Computed values

InGa2Al3PN5 (Cm)
functional: PET-MAD-S 1.6 (machine-learned potential)
Hill-averaged shear modulus GH: 86.23 GPa
Hill-averaged Young's modulus: 218.6 GPa
frequency of the highest optical mode at Γ in the computed cell: 772.2 cm-1
ΔH_mix relative to InGa2Al3P6 (P1) and InGa2Al3N6 (P1): 204.7 meV atom⁻¹
ν_VRH: 0.267
calculated Vickers hardness (empirical relation): 13.02 GPa

(100)-oriented HfTiB2 surface (Pmn2_1), slab thickness = 4.7 Å
functional: GGA-PBE
work function φ: 3.72 eV

Li2ZnCdP2 (P-4m2)
functional: GGA-PBE
calculated largest Eg near the Fermi energy: 0.954 eV
calculated energy gap between occupied and unoccupied states: 0.954 eV

ScInN2 (Pmmn)
functional: PW91
remark: doubtful: it includes the strain energy of another functional's geometry
ΔHf: -0.81 eV per atom

Li2HOI (Pnma)
functional: PW91
remark: doubtful: it includes the strain energy of another functional's geometry
ΔHf: -1.52 eV per atom

zinc-blende SiGe
functional: GLLB-SC
calculated bandgap: 0.95 eV
experimental value: Si0.5Ge0.5 (alloy, amorphous): optical gap = 1.43 eV (film, hydrogenated a-Si,Ge:H, about 50 at.% Ge, magnetron sputtered, Tauc plot)

PdBiSb (P-1)
functional: AM05
atomic volume: 24.0 Å³/atom

hexagonal vanadium diboride
functional: GGA-PBE
N(E) within ~0.4 eV of EF: 0.408 states/eV per atom

Ba4Se3S5 (P1), Sb substituting for S (site 4 of 5), 1 in 15
functional: PBE+D3(BJ)
remark: doubtful: it includes the strain energy of another functional's geometry
substitution energy E_sub: 1.99 eV

tetradymite-type Sb2SeTe2
functional: PBE+D3(BJ)
a: 4.186 Å
unit-cell edge length c: 29.32 Å
mass per unit volume: 6.466 g/cm³
mean nearest-neighbour distance: 2.985 Å
average interlayer distance d: 9.774 Å
experimental value: a = 4.178, c = 29.896 Å (rhombohedral tetradymite, 300 K, hexagonal setting, powder XRD)

zinc silicate-II, neutral vacancy on the Zn sublattice, pure-element reservoirs, 28-atom supercell
functional: r²SCAN
E_form: 7.16 eV

cesium fluorosilicate (Cs2SiF6) (Fm-3m)
functional: r²SCAN
ΔHf: -3.43 eV per atom
experimental value: formation enthalpy = -2801 kJ/mol (298 K)

BiSbTe3 (C2/m), sheet, 1 layer
functional: PBE+D3(BJ)
IP: 5.10 eV

CuPt-type InGaAs2, neutral Ga-on-As antisite defect (next to 1 Ga and 3 In), 28-atom supercell
functional: GGA-PBEsol
mean outward displacement of first-shell atoms from the defect site: -0.022 Å
largest displacement of a host atom: 0.108 Å

(010)-oriented Pb3Se2Te surface (P2_1/m), slab thickness = 8.8 Å
functional: r²SCAN
CBM depth below vacuum: 3.68 eV

tungsten disulphide (WS2), neutral vacancy on the W sublattice in a sheet, 36-atom supercell, W-rich conditions
functional: r2SCAN+SOC
remark: doubtful: it includes the strain energy of another functional's geometry
E_form: 6.65 eV

(11-20)-oriented PbSnSeTe surface (R3m), slab thickness = 4.4 Å
functional: r²SCAN
surface formation energy: 0.18 J m-2

GaAl4P4As (R3m)
functional: AM05
remark: doubtful: it includes the strain energy of another functional's geometry
ΔHf: -0.48 eV per atom

YCo4Ni (Cmmm)
functional: revPBE
remark: doubtful: it includes the strain energy of another functional's geometry
ΔH_mix relative to YNi5 (P6/mmm) and YCo5 (P6/mmm): 4.973 meV atom⁻¹

(11-20)-oriented wurtzite indium(III) antimonide surface, slab thickness = 4.7 Å
functional: r²SCAN
calculated direct gap Eg,dir: 1.613 eV
experimental value: bulk InSb (zinc blende, F-43m): band gap = 0.24 eV

antimony nitride (SbN), 2D slab
functional: HSE
IP: 5.46 eV

Sr2HfZrO6 (I4/m), La substituting for Sr, 1 in 8
functional: revPBE
remark: doubtful: it includes the strain energy of another functional's geometry
substitution energy E_sub: 0.90 eV

2H-WSSe (P63mc)
functional: PBE+D3(BJ)
calculated largest Eg near the Fermi energy: 0.815 eV
calculated energy gap between occupied and unoccupied states: 0.815 eV
experimental value: WSSe (P3m1): optical gap = 1.84 eV (film, 1 layer, photoluminescence band centre)

SnGeBi4Te8 (Cm)
functional: SevenNet-l3i5+D3(BJ) (machine-learned potential)
wavenumber of the lowest-lying optical phonon at the Brillouin zone centre (negative if imaginary): 29.96 cm-1

lithium chromate (Li2CrO4) (Cmcm), neutral Li self-interstitial, 28-atom supercell
functional: GGA-PBEsol
net spin magnetisation per cell: 0.999 μB
maximum site-projected spin moment: 0.300 μB

(010)-oriented GaAlSb2 surface (Cm), slab thickness = 11.2 Å
functional: GGA-PBE
mean nearest-neighbour distance: 2.768 Å
z_max − z_min of the slab's atomic positions: 9.281 Å
closest atom–atom distance: 2.681 Å

CsGaTeS (Cc)
functional: GGA-PBE
avg. distance from S to its 2 NNs: 2.328 Å
avg. distance from Te to its 2 NNs: 2.666 Å

MoCrC2 (P-3m1), neutral Cr vacancy, 36-atom cell
functional: GGA-PBEsol
mean outward displacement of first-shell atoms from the defect site: 0.069 Å
largest displacement of a host atom: 0.084 Å

MgCu2 (R-3m), Fe substituting for Cu (site 2 of 2), under -1.5% of biaxial strain in the (111) plane, 6.25% Fe
functional: GGA-PBEsol
a: 4.835 Å
unit-cell edge length c: 12.17 Å
mean distance between the dopant and its 6 nearest neighbours: 2.443 Å
relative change in mean atomic volume: 0.119 %

Ag5CuSn2 (Pm)
functional: GGA-PBEsol
N(E) within ~0.4 eV of EF: 0.264 states/eV per atom

(0001)-oriented Ti3N2 surface (R-3c), slab thickness = 9.5 Å
functional: GGA-PBEsol
work function φ: 4.66 eV

KF (Fm-3m), (001) surface, 5.4 Å film
functional: GGA-PBEsol
surface formation energy: 0.19 J m-2